[vdW-DF-C09] MoSSe (P-6m2), under biaxial strain of +1% in the (0001) plane: harmonic average of the effective mass of holes over crystal directions = 0.775 mₑ, strain-induced change in total energy = 2.824 meV atom⁻¹, average in-plane normal stress (+ tensile, − compressive) = 2.359 GPa
[MACE-MPA-0 (machine-learned potential)] InBSb2 (Cm): formation enthalpy = 0.47 eV atom⁻¹
[PBE] SnTiSr2O6 (Fm-3m), under biaxial strain of +2% in the (001) plane (remark: doubtful): harmonic average of the effective mass of holes over crystal directions = 1.162 mₑ
[PET-OMat-S (machine-learned potential)] InAu4Sb (R3): average volume per atom = 20.8 Å³/atom
[PBE] Ba2AsNbO6 (P4/mmm): density ρ = 6.163 g/cc, average distance from each atom to its closest neighbor = 2.197 angstrom, lattice parameter a = 4.136 angstrom, cell parameter along the c axis = 8.482 angstrom, average As-site bond length (6 nearest neighbors) = 2.139 angstrom
[PBE] B2 GaIr, in the unit cell of IrAl: average distance from each atom to its closest neighbor = 2.612 angstrom, average Ga-site bond length (8 nearest neighbors) = 2.612 angstrom
[r2SCAN] Pt3PdGe2Si2 (Pm), +1.6% uniaxial strain along [100]: average volume per atom = 15.8 Å³/atom
[PBE] VCsBr3 (P63/mmc), FM (remark: doubtful: it includes the strain energy of another functional's geometry): formation enthalpy = -1.45 eV atom⁻¹
[r2SCAN] HfZrO4 (P-4m2), at 12 gigapascals: electron band mass = 0.84 mₑ
[PBE] δ3-MoN, under biaxial strain of +1.2% in the (0001) plane: computed bandgap = 0.00 eV [measured: unstrained MoN (hexagonal, ordered, P63mc): band gap 0 eV (a metal, no gap)]
[optB86b-vdW] In3PAs2 (Cmc21) (remark: doubtful: it includes the strain energy of another functional's geometry): formation enthalpy = -0.17 eV atom⁻¹
[PBE+D3(BJ)] GaIn3Te2Se2 (Cm), uniaxial strain ε = -1% along [100]: strain-induced change in total energy = 0.353 meV atom⁻¹, uniaxial stress (+ tensile, − compressive) = -0.244 GPa
[PBE+D3(BJ)] BiSbTe3 (R3m): energy per atom referenced to the R-3m-ordered phase with 0% unlike pairs = 0.609 meV atom⁻¹
[vdW-DF-cx] TaZr3Si3Ge (Pm) (remark: doubtful: the cells may differ in a second way, such as a distortion that only some of them made, so their differences needn't come from the stated change): formation enthalpy = -0.80 eV atom⁻¹
[MACE-MPA-0 (machine-learned potential)] Al3Ga5P4As4 (R3m): average volume per atom = 22.2 Å³/atom
[SevenNet-0 (machine-learned potential)] Ba2SnPbO6 (P4/mmm): Voigt–Reuss–Hill shear modulus = 69.20 GPa, E_Hill = 172.3 GPa, VRH Poisson's ratio = 0.245, longitudinal acoustic velocity (polycrystalline average) = 5.257 km/s, transverse sound velocity vt of the polycrystalline aggregate = 3.056 km/s, Debye temperature from elastic constants = 403.9 K
[PBEsol] Mg4S2SeTe (P3m1): electron band mass = 0.23 mₑ
[PBE] Pt2TiLi (Fm-3m): lattice parameter a = 6.158 angstrom, density ρ = 12.66 g/cc, average distance from each atom to its closest neighbor = 2.666 angstrom
[PBEsol] LuYO3 (P3m1), +2.4% [0001] uniaxial strain, lateral dimensions fixed: uniaxial stress (+ tensile, − compressive) = 4.432 GPa
[PET-OMAD-S+D3(BJ) (machine-learned potential)] gamma-GaSe (R3m): average volume per atom = 22.9 Å³/atom [measured: GaSe (P63/mmc): volume 24.13 Å³/atom (diffraction)]
[revTPSS] SnSi2O6 (C2), under biaxial strain of -2.4% in the (001) plane: electron band mass = 0.56 mₑ
[SevenNet-l3i5 (machine-learned potential)] CoGe2 (Cmce): formation enthalpy = -0.18 eV atom⁻¹
[GW (G0W0@PBE)] tetragonal LaOCl (P4/nmm): computed lowest direct bandgap = 6.589 eV
[MACE-MPA-0 (machine-learned potential)] MoWGe2Si2 (P4mm): average volume per atom = 14.4 Å³/atom